{"formula": "Hf3VS8", "sg": "P-3m1", "case": "(0001)-plane biaxial strain: +2%", "xc": "DFT (LDA)", "largest atomic spin magnetic moment [μB]": 1.213}
{"formula": "Zn4CoGaO7", "sg": "P63/mmc", "xc": "DFT-r2SCAN", "largest atomic spin magnetic moment [μB]": 3.040}
{"formula": "Mn3V2P4", "sg": "P63/mmc", "xc": "DFT-PBE", "largest atomic spin magnetic moment [μB]": 2.810}
{"formula": "Sr2HfMnO6", "sg": "P4/mmm", "xc": "DFT-PBEsol", "remark": "not the ground state", "largest atomic spin magnetic moment [μB]": 2.674}
{"formula": "AuFeC2O6", "sg": "R-3", "xc": "WC", "remark": "not the ground state", "largest atomic spin magnetic moment [μB]": 3.876}
{"formula": "Mg8FeCoO10", "sg": "Cm", "xc": "DFT-r2SCAN", "largest atomic spin magnetic moment [μB]": 3.590}
{"formula": "KCrH3", "sg": "Pm-3m", "xc": "DFT-r2SCAN", "largest atomic spin magnetic moment [μB]": 3.812}
{"formula": "CdCoAs2O7", "sg": "C2/c", "xc": "DFT-r2SCAN", "largest atomic spin magnetic moment [μB]": 2.690}
{"formula": "FeNbO2Se2", "sg": "P2/m", "case": "ferromagnetic configuration", "xc": "DFT-HSE06", "largest atomic spin magnetic moment [μB]": 4.047}
{"formula": "EuMnBi2", "sg": "P4/nmm", "case": "using the CaMnBi2 cell parameters", "experiment": "unstrained EuMnBi2 (tetragonal layered AMnBi2 type, I4/mmm): ordered moment = 7 μB (single crystal, for Eu, 1.4 K, pulsed-field magnetization)", "xc": "DFT-PBEsol", "largest atomic spin magnetic moment [μB]": 6.534}
{"formula": "Ni7ZnO8", "sg": "Amm2", "xc": "PBE+U", "largest atomic spin magnetic moment [μB]": 1.790}
{"formula": "Pb2HfRuO6", "sg": "C2/m", "xc": "HSEsol", "largest atomic spin magnetic moment [μB]": 1.192}
{"formula": "H4CuO2Cl2", "sg": "C2/m", "xc": "DFT-PBEsol", "remark": "not the ground state", "largest atomic spin magnetic moment [μB]": 0.597}
{"formula": "MnTe2", "sg": "Pa-3", "case": "using the RuTe2 cell parameters", "experiment": "unstrained MnTe2 (Pa-3): ordered moment = 4.28 μB (for Mn, at 4 K)", "xc": "DFT-HSE06", "largest atomic spin magnetic moment [μB]": 3.952}
{"formula": "MnNiAs2O6", "sg": "C2/c", "xc": "PBE+U", "largest atomic spin magnetic moment [μB]": 3.280}
{"formula": "La3GdPt4Bi4", "sg": "P-43m", "case": "+1.5% strain along the [001] axis, no transverse cell relaxation", "xc": "DFT-r2SCAN", "largest atomic spin magnetic moment [μB]": 6.827}
{"formula": "LiCdNi2F7", "sg": "Imma", "xc": "PBE+U", "largest atomic spin magnetic moment [μB]": 1.830}
{"formula": "cubic LaCoO3", "sg": "Pm-3m", "case": "at p = 5 GPa", "xc": "WC", "remark": "doubtful", "largest atomic spin magnetic moment [μB]": 1.347}
{"formula": "LiMnF3", "sg": "P6322", "xc": "WC", "remark": "not the ground state", "largest atomic spin magnetic moment [μB]": 4.497}
{"formula": "Ca2NiWO6", "sg": "Fm-3m", "experiment": "Ca2NiWO6 (P21/c): ordered moment = 1.94 μB (for Ni, 10 K, neutron powder diffraction)", "xc": "DFT-HSE06", "largest atomic spin magnetic moment [μB]": 1.711}
{"formula": "CaLa2FeO6", "sg": "R-3", "case": "uniaxial strain ε = -0.5% along [0001]", "xc": "PBE+U", "largest atomic spin magnetic moment [μB]": 3.729}
{"formula": "RbK2Mn2F7", "sg": "I4/mmm", "case": "+1.5% biaxial (001) strain at constant perpendicular cell length", "xc": "DFT-r2SCAN", "remark": "not the ground state", "largest atomic spin magnetic moment [μB]": 4.198, "energy difference ΔE with respect to the unstrained lattice [meV/atom]": 2.863, "mean in-plane stress σ_∥ (positive = tensile) [GPa]": 1.836}
{"formula": "HfTiV2O8", "sg": "Pm", "xc": "HSE03", "largest atomic spin magnetic moment [μB]": 0.971}
{"formula": "Li2MnFeO4", "sg": "P2", "case": "uniaxial strain ε = -0.75% along [010]", "xc": "optB88-vdW", "largest atomic spin magnetic moment [μB]": 3.518}